Within PET-OMat-S (machine-learned potential), Zr2Ti2Si3Ge [Pm] is found to have a formation energy of -0.78 eV per atom.
Within PET-OMat-S (machine-learned potential), Ag3Cu3Sn2 [Pm] (+1% uniaxial strain along [001]) is found to have a volume of 17.0 Å³ per atom.
SiO2 [I41/amd] was studied in LDA, where its calculated smallest direct gap equals 6.976 eV. Measurements on SiO2 (P42/mnm) find an optical gap of 8.75 eV (single crystal, 290 K, optical absorption threshold).
MoW4 intermetallic [C2/m] was studied in PET-MAD-S 1.6 (machine-learned potential), where its volume equals 15.9 Å³ per atom.
Within MS2, rhombohedral indium oxide is found to have a volume of 12.8 Å³ per atom. As measured, it has a volume of 12.61 Å³/atom (diffraction).
Within PBE, Ga2AlSb2As [P3m1] is found to have a density of 4.816 g/cm³, a mean distance to the nearest neighbour of 2.586 Å, a lattice constant a of 4.289 Å, a lattice constant c of 20.99 Å and a mean distance from the Sb site to its 4 nearest neighbours of 2.660 Å.
lead bismuth niobium oxide (Pb2BiNbO6) [Pmm2] was studied in r²SCAN+rVV10, where its electron effective mass equals 0.54 electron masses.
chromium cadmium germanide (Cr6CdGe) [Pm-3] was studied in PBEsol (remark: without LO-TO splitting), where its highest zone-center phonon equals 303 cm⁻¹.
zinc indium telluride [I-4] (+1% biaxial strain in the (001) plane, other dimensions held) was studied in LDA, where its energy relative to the unstrained cell equals 1.389 meV/atom and its mean in-plane stress, positive in tension equals 0.718 GPa.
Hf2Si3C5 [R3m] was studied in MACE-MPA-0 (machine-learned potential), where its formation energy equals 0.21 eV per atom.
Within PBEsol, MgGaCH [P4/mmm] is found to have a lowest optical phonon at the zone centre (negative if imaginary) of 138.6 cm⁻¹.
Within LDA (VWN), MoIr intermetallic [P-3m1] (on the lattice of RuIr) is found to have a density of states within about 0.2 eV of the Fermi level of 0.819 states/eV per atom and a mean Fermi velocity of 4.817 10⁵ m/s.
Within revTPSS, lanthanum yttrium aluminum oxide (LaYAl2O6) [I-42m] is found to have a volume of 10.5 Å³ per atom.
BaSr2Ti3O9 [P4/mmm] was studied in SevenNet-l3i5 (machine-learned potential), where its formation energy equals -3.12 eV per atom.
Within PBE, InSbSe3 [Immm] is found to have a density of 6.033 g/cm³, a mean distance to the nearest neighbour of 2.838 Å, a lattice constant a of 4.087 Å, a lattice constant b of 5.842 Å, a lattice constant c of 21.83 Å and a mean distance from the In site to its 6 nearest neighbours of 2.899 Å. In experiments on InSbSe3 (α, orthorhombic), the density is 6.11 g/cm³ (calculated from lattice parameters).
lanthanum lutetium oxide [P3m1] was studied in PBEsol (remark: doubtful: it includes the strain energy of another functional's geometry), where its formation energy equals -3.45 eV per atom.
cadmium tin zinc oxide (CdSn2ZnO4) [Imm2] was studied in MACE-MPA-0+D3(BJ) (machine-learned potential), where its volume equals 17.0 Å³ per atom.
GaAlAs2 [P3m1] was studied in r²SCAN, where its elastic Debye temperature equals 369.8 K.
Within PBE+D3(BJ), manganese bismuth telluride (MnBi2Te4) [R-3m] (remark: not the ground state) is found to have a magnetic moment of 0.71 μB per atom.
Within LAK, SrCaFeNbO6 [F-43m] (remark: not the ground state) is found to have a magnetic moment of 0.50 μB per atom.
Within PBEsol, MoSiC2 [P3m1] is found to have a density of states within about 0.4 eV of the Fermi level of 0.432 states/eV per atom.
Within PBE+U, manganese chromium gallium oxide (MnCrGaO4) [Imma] is found to have a lattice constant a of 6.093 Å, a lattice constant b of 6.322 Å and a lattice constant c of 8.306 Å.
ZrO2 [Pca21] (+2.4% uniaxial strain along [100], other dimensions held) was studied in HSE06@PBE, where its calculated band gap equals 5.90 eV. As measured, unstrained ZrO2 (phase not stated) has a band gap of 5.8 eV.
W3MoS8 [Imm2] was studied in GFN1-xTB (tight binding), where its hole mass (harmonic mean over directions) equals 0.753 m_e.